| Compound | Space group | System | Method | Remark | Static dielectric constant | experimental value |
|---|---|---|---|---|---|---|
| 3C-SiC | F-43m | - | DFT-r2SCAN | - | 9.8 | static permittivity = 9.6 (3C, 298 K) |
| UBi2O6 | P-3m1 | - | DFT-r2SCAN | - | 46.1 | - |
| ScPbIO6 | P312 | - | DFT-PBEsol | - | 18.3 | - |
| NaO2Br | C2/c | - | DFT-PBEsol | - | 5.8 | - |
| Zr4N2O5 | I4cm | -1% biaxial strain in the (110) plane | DFT-r2SCAN | - | 25.7 | - |
| RbAuSe | Cmcm | -2% biaxial strain in the (001) plane | DFT-PBEsol | - | 9.7 | - |
| GaAl5P6 | P31m | +1% uniaxial strain along [11-20], other dimensions held | DFT-PBEsol | - | 11.0 | - |
| LuSF | R-3m | sheared by +1.12% between the [0001] and [11-20] axes | DFT-PBEsol | - | 14.9 | - |
| LiNO3 | R-3c | +1.5% uniaxial strain along [1-100] | DFT-PBEsol | - | 7.2 | - |
| InAlS3 | P63/mmc | -2% biaxial strain in the (10-10) plane | DFT-PBEsol | doubtful | 24.3 | - |
| CuAu-ordered Ga2PAs | P-4m2 | - | DFT-PBEsol | doubtful: the k-mesh, or the interpolation on it, may be too coarse | 14.3 | - |
| Zn3S2Se | P63mc | at 6 gigapascals | DFT-PBEsol | - | 8.6 | - |
| Ca2NCl | R-3m | +1.5% shear strain between [1-100] and [11-20] | DFT-PBEsol | - | 13.4 | - |
| tetragonal Lu2Ge2O7 | - | - | r2SCAN+D3(BJ)-ATM | - | 10.7 | - |
| rutile MgF2 | P42/mnm | - | DFT-PBEsol | - | 5.4 | static permittivity = 5.289 (powder, 300 K, capacitance at 1 kHz) |
| HfOS | P213 | under uniaxial strain of +1.5% in the [001] direction | DFT-PBEsol | - | 16.2 | - |
| La6MoO12 | R-3 | - | DFT-PBEsol | - | 29.6 | - |
| InSiGe2C3N | Pm | - | r2SCAN+D3(BJ)-ATM | - | 10.9 | - |
| K2UO4 | I4/mmm | ε_biax = +1% in the (100) plane | DFT-r2SCAN | - | 12.4 | - |
| BaSrO2 | P-6m2 | - | DFT-PBEsol | - | 18.6 | - |
| GaAlP2 | P3m1 | +2% biaxial strain in the (0001) plane | DFT-PBEsol | doubtful | 11.9 | - |
| Y3ScGa4O12 | Pm | - | DFT-PBEsol | - | 22.1 | - |
| Mg4S2SeTe | P3m1 | under biaxial strain of +2% in the (0001) plane, other dimensions fixed | DFT-PBEsol | - | 8.0 | - |
| BiNbO4 | I41/amd | - | DFT-PBEsol | - | 88.0 | BiNbO4 (phase not stated): static permittivity = 43 (ceramic, at 4.3 GHz) |
| Li2CN2 | I4/mmm | ε_biax = +0.5% in the (001) plane | DFT (LDA) | - | 5.0 | - |
| Sr4Sb2O | I4mm | - | DFT-PBEsol | doubtful | 26.1 | - |
| BeZnTe2 | P-4m2 | -0.75% biaxial strain in the (001) plane | DFT-PBEsol | - | 10.0 | - |
| Ca2TeF2 | P-3m1 | - | DFT-PBEsol | - | 11.4 | - |
| Sr2ZnO2I2 | C2/m | - | DFT-PBEsol | - | 12.1 | - |
| Al2BAs3 | Imm2 | sheared by +1.5% between the [001] and [100] axes | DFT-PBEsol | doubtful | 12.2 | - |
| YGaCO | P63mc | - | DFT-PBEsol | - | 19.7 | - |
| Sr2SiCN4 | C2/m | ε_biax = -1.6% in the (001) plane | DFT-PBEsol | - | 8.3 | - |